Computed values

Task: estimate the r²SCAN+U result for AcFeMoO6 (P4/nmm).
Answer: volume 13.5 Å^3/atom

Task: estimate the r²SCAN+U result for CuCoMnF6 (Pc).
Answer: volume 11.1 Å^3/atom

Q: What does r2SCAN give for Mn3PdB4 (Pmmn)?
A: The volume is 8.9 Å^3/atom.

Q: What does r²SCAN+rVV10 give for Tl2PoSe4 (Pmc2_1)?
A: The volume is 29.9 Å^3/atom.

Q: What does r²SCAN+rVV10 give for LaNiGa2 (Cmmm)?
A: The volume is 19.5 Å^3/atom.

In experiments on LiV2O4 (Fd-3m), the volume is 10.00 Å³/atom (295 K, diffraction).
Q: What does r²SCAN+U give for LiV2O4 (Fd-3m)?
A: The volume is 10.0 Å^3/atom.

Q: What does r2SCAN give for AgHf2IrTe4 (Fd-3m)?
A: The volume is 29.9 Å^3/atom.

When B2O3 (P3121) is measured, the volume is 9.05 Å³/atom (diffraction).
Q: What does HSE06 give for B2O3 (P4_12_12)?
A: The volume is 14.2 Å^3/atom.

Q: What does r²SCAN+rVV10 give for Rb2ZnSiS4 (I-42m)?
A: The volume is 24.1 Å^3/atom.

Task: estimate the r2SCAN result for LuPaRh2 (Amm2).
Answer: volume 20.1 Å^3/atom

As measured, BF3 (P-1) has a volume of 14.54 Å³/atom (diffraction).
Task: estimate the r²SCAN+D4 result for BF3 (P212121).
Answer: volume 12.6 Å^3/atom

Task: estimate the r2SCAN result for LiBePO4 (Pna2_1).
Answer: volume 9.8 Å^3/atom